In3PAsSb (space group P3m1) by PET-OMat-S (machine-learned potential) => mean atomic volume 30.8 Å³/atom
Pt6Ge2Si (space group P-62m), +2% uniaxial strain along [1-100] by SevenNet-0 (machine-learned potential) => mean atomic volume 15.7 Å³/atom
beta-cobalt by DFT (PBE) => mean atomic volume 10.9 Å³/atom; vs observed: volume 11.17 Å³/atom (diffraction)
B20 CoSi (space group P213), -1% uniaxial strain along [001] by PET-OMat-S (machine-learned potential) => mean atomic volume 10.8 Å³/atom
TaNbSe5 (space group P2/m) by MACE-MPA-0 (machine-learned potential) => mean atomic volume 29.5 Å³/atom
IrCoGeSi (space group P21), +1% uniaxial strain along [001] by DFT (PBEsol) => mean atomic volume 12.7 Å³/atom
Ta2VC3 (space group C2/c) by PET-MAD-S 1.6 (machine-learned potential) => mean atomic volume 10.5 Å³/atom
ZnCdTe2 (space group P-4m2), +1.2% biaxial strain in the (001) plane by DFT (PBE) => mean atomic volume 33.3 Å³/atom
LuScAl2O6 (space group R32) by DFT (PBE) => mean atomic volume 9.9 Å³/atom
HfVMnOs (space group F-43m) by DFT (PBE) => mean atomic volume 14.7 Å³/atom
lanthanum lutetium oxide (space group P3m1), uniaxially strained by +0.75% along [11-20] by DFT (PBE) => mean atomic volume 14.9 Å³/atom
InBN2 (space group P-6m2) by PET-OMAD-S (machine-learned potential) => mean atomic volume 11.5 Å³/atom